Calculated properties

[vdW-DF-C09] magnesium sulfide (R3m): V/N = 23 Å^3/atom [measured: MgS (Fm-3m): volume 17.61 Å³/atom (diffraction)]
[r2SCAN meta-GGA] VCsOBr2Cl2 (C2): V/N = 30 Å^3/atom
[DFT-LDA] ordered AlP0.8Sb0.2 (R3m): V/N = 21 Å^3/atom
[r2SCAN meta-GGA] ZnCu2GeTe3S (Cm): V/N = 25 Å^3/atom
[r2SCAN+rVV10] W2Mo4CoRu3 (Amm2): V/N = 15 Å^3/atom
[PET-OMAD-S (machine-learned potential)] ZnMg2N2 (I4/mmm), -2% uniaxial strain along [100]: V/N = 12 Å^3/atom
[CHGNet 0.3.0 (machine-learned potential)] MoS3 (Imma): V/N = 19 Å^3/atom
[HSE06 hybrid DFT] Sn2Pb2S3Te (Pmmm): V/N = 28 Å^3/atom
[HSE06 hybrid DFT] Ti5Ga (Cmmm), +3% uniaxial strain along [001]: V/N = 17 Å^3/atom
[r2SCAN meta-GGA] Pt5Rh (C2/m), +3.6% uniaxial strain along [100]: V/N = 15 Å^3/atom
[rVV10] HfSe2 (R-3m): V/N = 26 Å^3/atom
[r2SCAN+rVV10] MoSeTe (R3m): V/N = 23 Å^3/atom